formula, space group, functional, remark, result, experimental value
PbPd₆Sn, Fm3̄m, WC, -, calculated energy band gap 0.0 eV, -
cesium metaphosphate, Immm, r2SCAN+D3(BJ), doubtful: it includes the strain energy of another functional's geometry, heat of formation -2.3 eV/atom, "CsPO3 (P21/c): formation enthalpy = -1241 kJ/mol (298.15 K, National Bureau of Standards evaluation)"